Simulation summary

crystal  space group  case  theory  average volume per atom [Å³/atom]  observed
CO<sub>2</sub>  P4<sub>2</sub>/mnm, #136  started as P41212  rVV10  14.0  CO2 (Pa-3): volume = 14.82 Å³/atom (150 K, diffraction)
RhCo3  P-6m2  -  PBEsol  11.5  -
AlTaK<sub>2</sub>O<sub>6</sub>  P4/mmm, #123  P4/mmm order with 67% unlike pairs  r2SCAN+D3(BJ)-ATM+SOC  11.9  -
CdHg4Te5  I-4  -  PBEsol  34.5  -
Ga<sub>3</sub>Cu<sub>2</sub>NiZrSc<sub>2</sub>  Amm2, #38  -  SevenNet-0 (machine-learned potential)  16.3  -
Co<sub>2</sub>W  C2/m, #12  -  r2SCAN+rVV10  11.8  -
Pb<sub>3</sub>Y<sub>4</sub>Si<sub>5</sub>  C2, #5  -  optPBE-vdW  24.9  -
C<sub>22</sub>H<sub>14</sub>N<sub>2</sub>  P2<sub>1</sub>/c, #14  at 6 GPa  rVV10  7.6  C22H14N2 (P21/c) at ambient pressure: volume = 9.59 Å³/atom (293 K, diffraction)
Cd<sub>2</sub>PbSSe<sub>2</sub>  Cm, #8  -  HSE06  30.9  -
CoVGe<sub>2</sub>  P4/nmm, #129  -0.5% biaxial strain in the (001) plane  PBEsol  13.2  -
SrCu  R-3m  -0.75% biaxial strain in the (0001) plane  PET-OMat-S (machine-learned potential)  30.7  -
BiNbO4  P2/c  -  MACE-MPA-0 (machine-learned potential)  13.6  BiNbO4 (P-1): volume = 13.55 Å³/atom (diffraction)
Sr<sub>4</sub>TeSe<sub>3</sub>  P4/mmm, #123  -  PBEsol  31.5  -
Mo<sub>5</sub>Ta<sub>3</sub>  Imm2, #44  at 8 GPa  PBEsol  15.6  -
Tl<sub>2</sub>TeCl<sub>4</sub>I<sub>2</sub>  I4/m, #87  -  vdW-DF3-opt1  31.3  -
NbScCa<sub>2</sub>O<sub>6</sub>  Fm-3m, #225  -  SevenNet-l3i5 (machine-learned potential)  13.3  -